Calculated properties

* BiNi2Sc5 (space group I4/mcm): r²SCAN volume 20.7 Å³ per atom
* Ti8V24BC7 (space group Pm), no spin: r²SCAN volume 12.1 Å³ per atom
* CeNiC2 (space group Amm2): r²SCAN volume 13.2 Å³ per atom
* wurtz-stannite CdAg2GeS4: HSE06+D3 volume 22.2 Å³ per atom
* Ir2SrGe2 (space group I4/mmm): r²SCAN volume 19.0 Å³ per atom
* perovskite CaCsF3: r2SCAN+rVV10 volume 18.1 Å³ per atom
* ordered CuIn0.75Al0.25Se2 (space group P1): r²SCAN volume 23.8 Å³ per atom
* SrAs2O6 (space group P-31m): r2SCAN+rVV10 volume 12.3 Å³ per atom
* Ir2Hf (space group Cmmm): GGA-PBEsol volume 15.7 Å³ per atom
* SrCuO4 (space group P-1): r2SCAN+U+rVV10 volume 13.0 Å³ per atom
* Al4Fe3Mn (space group P4/mmm), spin-paired calculation: r²SCAN volume 11.6 Å³ per atom
* PtNiGd2O6 (space group P21/c): r²SCAN volume 11.7 Å³ per atom
* ordered Zn2Ta0.125Nb0.875N3 (space group Pm): r2SCANh volume 12.5 Å³ per atom
* monoclinic Ga2O3, spin-paired calculation: r2SCAN+U volume 10.5 Å³ per atom; vs measured: Ga2O3 (C2/m): volume = 10.44 Å³/atom (273 K, diffraction)
* CaMgTl (space group Pnma): r2SCAN+rVV10 volume 27.0 Å³ per atom
* Lu2OsIr3 (space group P63/mmc): r2SCAN+rVV10 volume 17.1 Å³ per atom
* LaP3O9 (space group C2221): r2SCAN+rVV10 volume 13.8 Å³ per atom; vs measured: volume = 13.90 Å³/atom (diffraction)
* InTe (space group I4/mmm): r2SCAN+rVV10 volume 29.6 Å³ per atom; vs measured: InTe (Fm-3m): volume = 29.22 Å³/atom (diffraction)
* Sm2B4O9 (space group P-1): r²SCAN volume 9.6 Å³ per atom
* Al2Ag2La (space group P4/nmm): r²SCAN volume 21.3 Å³ per atom
* AuErSrTe3 (space group Cmcm): r2SCAN+rVV10 volume 29.7 Å³ per atom
* 1T-Ta2CS2: vdW-DF-cx volume 15.7 Å³ per atom
* Sc4PtTe (space group P21/m): r²SCAN volume 21.9 Å³ per atom
* Cr8Sc7NiTe8O48 (space group P-1): r2SCAN+U volume 11.1 Å³ per atom